orthorhombic Ga$_{5}$AlAs$_{6}$ (C222), -2% biaxial strain in the (001) plane by PBE => volume 23 Å³/atom
Sn2PbSi2 (R3m) by SevenNet-0 (machine-learned potential) => lowest optical phonon at the zone centre (negative if imaginary) 19.87 cm⁻¹
tetragonal Fe$_{2}$Si$_{3}$ (P$\bar{4}$c2) by PBEsol (remark: without LO-TO splitting) => top optical phonon 529 cm-1
FeB-type ZrSi by PBEsol => bulk modulus 152 GPa
TaNbS5 (Pm) by r²SCAN+rVV10 (remark: doubtful: it includes the strain energy of another functional's geometry) => energy of formation -0.8 eV/atom
MnFe2Ni3 (P2/m), +1% biaxial strain in the (001) plane by PBE => longest distance from Fe to its first shell of neighbours 2.628 Å, strain normal to the (001) plane -0.583 %
ZrMo$_{2}$S$_{6}$, 2D sheet by vdW-DF-cx => work function 6.0 eV
CaLaPd4Ge4 (C2/m), +1.5% uniaxial strain along [010] by PBEsol => lattice constant a 10.86 Å, lattice constant b 4.401 Å, lattice constant c 8.629 Å, density 7.863 g/cm³, mean distance to the nearest neighbour 2.618 Å, shortest distance from Ge to its first shell of neighbours 2.448 Å
trigonal PtS$_{2}$ (P$\bar{3}$m1), -0.8% biaxial strain in the (0001) plane by PBE+D3(BJ) => volume 17 Å³/atom; vs experiment: unstrained PtS2 (P-3m1): volume = 18.26 Å³/atom (diffraction)
Al2SeS (R3m) by PET-OMat-S+D3(BJ) (machine-learned potential) => shear modulus (Hill average) 18.98 GPa, Young's modulus (Hill average) 47.39 GPa, elastic constant C11 99.74 GPa, elastic constant C12 29.50 GPa, elastic constant C13 10.93 GPa, elastic constant C33 31.36 GPa
W$_{3}$Se$_{5}$S, 2D sheet by HSE03 (remark: doubtful) => electron affinity 3.7 eV
Dy4Co3Ge12 (Pmm2) by PBE => volume 19 Å³/atom
TlGaSSe, 2D sheet by r²SCAN => theoretical band gap 0.7 eV
TaNb2Mn3Co6 (P63mc) by PBE => net moment 0.5 μB/atom
CdZnO2 (R3m), +2% biaxial strain in the (0001) plane by PBEsol => volume 14 Å³/atom
YAlN2 (R-3m) by PET-OMat-S (machine-learned potential) => energy of formation -1.3 eV/atom
tetragonal ordered AlAs$_{0.5}$P$_{0.5}$ (P$\bar{4}$m2), -1% uniaxial strain along [110] by PBE => energy relative to the unstrained cell 0.560 meV/atom, uniaxial stress, positive in tension -0.773 GPa
orthorhombic VW (Cmmm) by PBEsol => theoretical band gap 0.0 eV
tetragonal Ca$_{2}$ScTe$_{3}$F (I4mm), at 3 GPa by PBE => lattice constant a 5.459 Å, lattice constant c 13.81 Å, density 4.253 g/cm³, mean distance to the nearest neighbour 2.485 Å, mean distance from the Ca site to its first shell of neighbours 2.913 Å
orthorhombic LuScAl$_{2}$O$_{6}$ (Imm2) by PBEsol => mean electron mass 1.40 m_e
cubic Sr$_{2}$TiSnO$_{6}$ (Fm$\bar{3}$m), +3% uniaxial strain along [110] by PBEsol => density 5.691 g/cm³, mean distance to the nearest neighbour 2.126 Å, shortest distance from O to its first shell of neighbours 1.931 Å, longest distance from O to its first shell of neighbours 2.055 Å, mean transverse strain -0.732 %
tetragonal BaTi$_{2}$SnS$_{6}$ (P4/mmm), on the lattice of PbTi2SnS6 by PBE => mean distance to the nearest neighbour 2.566 Å, mean distance from the Ba site to its 12 nearest neighbours 3.409 Å
LaRuSi (P4/nmm), -4.5% biaxial strain in the (001) plane by SevenNet-0 (machine-learned potential) => volume 21 Å³/atom; vs experiment: unstrained LaRuSi (P4/nmm): volume = 20.92 Å³/atom (diffraction)
cubic RuFeNiAl (F$\bar{4}$3m), +1.6% uniaxial strain along [111], other dimensions held by MACE-MPA-0 (machine-learned potential) => energy relative to the unstrained cell 3.432 meV/atom, uniaxial stress, positive in tension 5.253 GPa